{"compound": "Sn4H8N2S2", "space_group": "C2/c", "method": "rVV10", "hole effective mass (harmonic mean over directions) [m₀]": 2.114}
{"compound": "MgIn2SiO6", "space_group": "R-3", "system": "fixed MgY2SiO6 cell", "method": "TASK", "hole effective mass (harmonic mean over directions) [m₀]": 2.004}
{"compound": "ordered OsSbTe0.5S0.5", "space_group": "P-1", "system": "-2.4% [010] uniaxial strain", "method": "DFT (r2SCAN)", "hole effective mass (harmonic mean over directions) [m₀]": 0.616, "elastic strain energy [meV/atom]": 8.468, "uniaxial tensile stress (negative in compression) [GPa]": -5.476}
{"compound": "CuC4N6", "space_group": "P4_2/mnm", "system": "fixed MnC4N6 cell", "method": "SCAN+rVV10", "hole effective mass (harmonic mean over directions) [m₀]": 2.716, "largest single-site spin moment (m_max) [μB]": 0.724, "measured": "unstrained CuC4N6 (Pnnm): ordered moment 1.05 μB (powder, for Cu)"}
{"compound": "C6N4", "space_group": "P2_1/c", "system": "biaxially strained by +0.8% in the (010) plane", "method": "MVS", "remark": "doubtful", "hole effective mass (harmonic mean over directions) [m₀]": 2.155}
{"compound": "ordered Ga0.75Al0.25Te0.25Se0.75", "space_group": "P3m1", "system": "under 2 GPa", "method": "rev-vdW-DF2", "hole effective mass (harmonic mean over directions) [m₀]": 0.156}
{"compound": "SrAg2GeS3Se", "space_group": "P2_1", "method": "PBEsol+D3", "hole effective mass (harmonic mean over directions) [m₀]": 0.451}
{"compound": "COS", "space_group": "R3m", "method": "TASK", "hole effective mass (harmonic mean over directions) [m₀]": 5.153}